Calculated properties

Task: estimate the HSE06 result for monoclinic Sr2MgIn3 in Cm, #8 (remark: doubtful: it includes the strain energy of another functional's geometry).
Answer: formation energy -0.45 eV/atom

Q: What does HSE06 give for hexagonal Y2AuZnSi2 in P-6m2, #187?
A: The formation energy is -0.78 eV/atom.

Task: estimate the PET-MAD-S 1.6 (machine-learned potential) result for tetragonal AgHg2InSe4 in I-42m, #121.
Answer: formation energy -0.39 eV/atom

Q: What does r2SCAN give for Y3CoZn2 in P4/mmm?
A: The formation energy is -0.33 eV/atom.

Q: What does MACE-MPA-0 (machine-learned potential) give for tetragonal Cs3AuCl2 in I4/mmm, #139?
A: The formation energy is -1.48 eV/atom.

Q: What does HSE06 give for rhombohedral Cd2Pb2SeTe3 in R3m, #160?
A: The formation energy is -0.46 eV/atom.

Task: estimate the PBEsol result for tetragonal LaAg2Sn2 in I4/mmm, #139.
Answer: formation energy -0.48 eV/atom

When AuAl (β) is measured, the formation enthalpy is -77.4 kJ/mol, or -0.401 eV/atom.
Task: estimate the MS1 result for cubic AuAl in Pm-3m, #221.
Answer: formation energy -0.43 eV/atom

In the lab, CoPt (P4/mmm) shows a formation enthalpy of -0.13 eV/atom (thermochemical compilation).
Q: What does PBEsol give for orthorhombic CoPt in Pmma, #51 (remark: not the ground state)?
A: The formation energy is -0.02 eV/atom.

Task: estimate the PBEsol result for TiB3 in C2/m.
Answer: formation energy -0.57 eV/atom

Q: What does r2SCAN give for monoclinic YWO4 in C2/c, #15?
A: The formation energy is -2.92 eV/atom.

Q: What does PBEsol give for trigonal TiZr3Mo2C3 in P3m1, #156?
A: The formation energy is -0.46 eV/atom.